According to DFT (LDA), Sn2VS2Se4 (No. 8) (+2.25% (001) biaxial strain, out-of-plane dimension fixed) has a magnetic moment of 0.09 μB per atom.
According to GW (G₀W₀@PBE), TiO2 (P42/nmc) (on the lattice of ZrO2) has a computed band gap of 2.72 eV. Experiment gives unstrained TiO2 (phase not stated) a band gap of 3.0 eV (298 K).
According to revTPSS, Pb4S3Se (No. 47) ((001) in-plane biaxial strain of -3.6%) has a computed band gap of 0.00 eV.
At the DFT (LDA) level, Al2YLaO6 (No. 123) (remark: doubtful: it includes the strain energy of another functional's geometry) shows a formation energy of -3.62 eV per atom.
At the PBE+U level, FeNa3P2O8 (No. 15) shows a lattice constant a of 9.201 Å, a lattice constant b of 5.084 Å, a lattice constant c of 14.07 Å and a β of the conventional cell of 92.00 °. In the lab, it shows a = 9.074, c = 13.873 Å (powder, X-ray diffraction, on the paper's own axes).
At the PET-OMat-S (machine-learned potential) level, AlSb (Cmcm) (+1.5% uniaxial strain along [010]) shows a volume of 25.1 Å³ per atom. As measured, unstrained AlSb (F-43m) has a volume of 28.86 Å³/atom (diffraction).
According to DFT-PBEsol, Ni2CoFeB2 (No. 42) (+2.4% strain along the [010] axis, no transverse cell relaxation) (remark: doubtful) has a magnetic moment of 0.50 μB per atom.
According to DFT-r2SCAN, ScInO3 (R3c) has a shear modulus (Hill average) of 76.13 GPa, a Young's modulus (Hill average) of 200.5 GPa, an elastic constant C11 of 308.4 GPa, an elastic constant C12 of 157.2 GPa and an elastic constant C13 of 121.4 GPa.
According to DFT-PBE, AlIn4P4As (No. 8) (same cell size and shape as In4AlP4Sb) has a computed band gap of 0.32 eV.
According to DFT-PBEsol, In4N3P (No. 25) has a formation energy of 0.02 eV per atom.
At the WC level, GaCu2Ag3Ni2 (No. 47) (9 GPa) shows a density of states at the Fermi level of 0.282 states/eV per atom.
According to PET-OMat-S (machine-learned potential), cubic Laves phase Cu2Mg has a volume of 14.4 Å³ per atom. Measurements on it find a volume of 14.42 Å³/atom (diffraction).
At the DFT-PBEsol level, TcReB4 (No. 12) ((001) in-plane biaxial strain of +1.5%) shows a lattice constant a of 15.93 Å, a lattice constant b of 2.928 Å, a lattice constant c of 4.980 Å, a density of 9.909 g/cm³, a mean distance to the nearest neighbour of 1.957 Å and a shortest distance from Re to its first shell of neighbours of 2.237 Å.
According to DFT-PBE, CuAuHf4 (No. 12) has a lattice constant a of 11.88 Å, a lattice constant b of 3.219 Å, a lattice constant c of 6.433 Å, a density of 13.66 g/cm³, a mean distance to the nearest neighbour of 2.903 Å and a β of the conventional cell of 105.6 °.
According to PET-OMAD-S (machine-learned potential), AlB2-type HfB2 (P6/mmm) (at 8 GPa) has a lowest optical phonon at the zone centre (negative if imaginary) of 438.7 cm⁻¹.
According to DFT-PBEsol, ZrHfO4 (No. 7) ([001] axis strained uniaxially by -0.8%) has a longest distance from O to its first shell of neighbours of 2.243 Å and a mean transverse strain of 0.216 %.
According to DFT-PBEsol, Pd5Zr (No. 216) (same cell size and shape as ZrCu5) has a mean distance to the nearest neighbour of 2.536 Å and a mean distance from the Pd site to its first shell of neighbours of 2.581 Å.
According to DFT-PBEsol, Ge8SSe7 (Pm) (remark: doubtful: it includes the strain energy of another functional's geometry) has a formation energy of -0.24 eV per atom.
According to DFT-PBE, Si2CGe (No. 115) has a formation energy of 0.32 eV per atom.
According to PBE+U, Cu2Fe12Mn3Gd2 (No. 166) has a magnetic moment of 0.20 μB per atom.
According to DFT-PBEsol, Cr2CuAgO4 (No. 12) ([100]–[010] shear strain: +4.5%) has a magnetic moment of 0.75 μB per atom.
According to DFT-PBEsol, TiZrBa2O6 (No. 225) (+2% (001) biaxial strain, out-of-plane dimension fixed) has a lowest optical phonon at the zone centre (negative if imaginary) of -106.0 cm⁻¹.
According to PBE+D3(BJ), NbScSe4 (No. 187) ((0001) in-plane biaxial strain of +1.2%) has a lattice constant a of 3.497 Å, a lattice constant c of 12.71 Å, a density of 5.597 g/cm³, a mean distance to the nearest neighbour of 2.651 Å, a shortest distance from Sc to its first shell of neighbours of 2.689 Å and a longest distance from Sc to its first shell of neighbours of 2.689 Å.
At the DFT-PBEsol level, ZrMnO3 (No. 148) (remark: doubtful) shows an electron effective mass of 2.34 electron masses.